First-principles data

Within HSE06 hybrid DFT, Cu2Ga2SeTe3 (C2) is found to have a ΔEf of -0.47 eV per atom. Within r²SCAN-L, GaRu2Cr (Fm-3m) is found to have a volume of 13.3 Å³/atom. Within MACE-MPA-0 (machine-learned potential), Bi2Ca2Sr3O2 (P-4m2) is found to have a ΔEf of -1.77 eV per atom. Within vdW-DF-C09, IrLaCa (P3m1) is found to have a density of states within about 0.2 eV of the Fermi energy of 0.393 states/eV per atom and an avg. Fermi velocity vF of 3.098 10⁵ m/s. Within GGA-PBEsol, PbBePAs (I2_12_12_1) is found to have a B0 of 65 GPa. Ga3P2As (I-4m2) (-2% biaxial strain in the (001) plane) was studied in PET-OMat-S (machine-learned potential), where its ΔE vs. the undeformed cell equals 6.864 meV atom⁻¹ and its half-trace of the in-plane stress tensor (compression negative) equals -2.580 GPa. InTi3C2 MAX phase was studied in r2SCAN meta-GGA, where its density of states within about 0.4 eV of the Fermi energy equals 0.304 states/eV per atom. Ti3Pt3GeSi2 (Imm2) was studied in HSE06 hybrid DFT, where its calculated min. direct gap equals 1.832 eV. Within PET-OMAD-S (machine-learned potential), ZrSrO2Te (P4mm) is found to have a shear modulus (VRH average) of 27.45 GPa, a Young's modulus (Voigt–Reuss–Hill average) of 74.51 GPa, a C11 of 166.8 GPa, a C12 of 61.33 GPa, a C13 of 66.58 GPa and a C33 of 92.29 GPa. Within HSE06 hybrid DFT, Mo2TaHf (P4/mmm) is found to have a volume of 17.3 Å³/atom. Na3HF2 (Immm) (-1.6% uniaxial strain along [001]) was studied in r²SCAN+D3(BJ), where its calculated band gap equals 5.27 eV. Within MS-B86bl, MgRbSbCl6 (P312) is found to have a calculated min. direct gap of 3.769 eV. Within GGA-PBEsol, AgScSe2 (R3m) (-1.5% uniaxial strain along [0001]) is found to have a static dielectric constant ε0 of 19.2. Within TM, VNb2S3 (R32) is found to have a density of states within about 0.4 eV of the Fermi energy of 0.713 states/eV per atom and an E_mix (ref. NbS and VS, both P-6m2) of 19.64 meV atom⁻¹. LiTaIrAl (F-43m) was studied in GGA-PBEsol, where its average electron effective mass equals 0.32 mₑ. Rh5Mg (P-62m) (on the lattice of MgCu5) was studied in HSE06 hybrid DFT, where its calculated band gap equals 0.00 eV. Co2RuFeZr2Sc2 (I4mm) was studied in r²SCAN+rVV10, where its density of states within about 0.4 eV of the Fermi energy equals 0.430 states/eV per atom and its E_mix (ref. ScZrRuCo and ScZrFeCo, both P4mm) equals 7.029 meV atom⁻¹. AlP (P42/mnm) (-3% biaxial strain in the (100) plane) was studied in r2SCAN meta-GGA, where its static dielectric constant ε0 equals 9.5. Experiment gives unstrained AlP (zincblende, F-43m) a static permittivity of 9.8 (298 K). Pt2PdTe3Se3 (R3) was studied in HSE06 hybrid DFT, where its calculated band gap equals 0.00 eV. magnesium metavanadate (C2/m) (at 8 GPa) was studied in GGA-PBEsol (remark: without LO-TO splitting), where its ω_max(Γ) equals 934 cm⁻¹. Measurements on MgV2O6 (monoclinic brannerite-type, C2/m) at ambient pressure find a highest zone-centre phonon of 922 cm⁻¹ (powder, 300 K, Raman). Within HSEsol, PtTe2 (P-3m1) (+0.75% shear strain between [1-100] and [11-20]) is found to have a lowest Γ-point phonon frequency excluding acoustic modes (imaginary reported as negative) of 115.3 cm⁻¹. Within GGA-PBEsol, PdAg2Mg6 (P-3m1) is found to have a calculated band gap of 0.00 eV. SrZnTeO5 (C2/c) was studied in HSE06 hybrid DFT, where its ΔEf equals -1.76 eV per atom. Within HSE06 hybrid DFT, TlKGeCl6 (F-43m) (on the lattice of CsKGeCl6) (remark: without LO-TO splitting) is found to have an ω_max(Γ) of 312 cm⁻¹.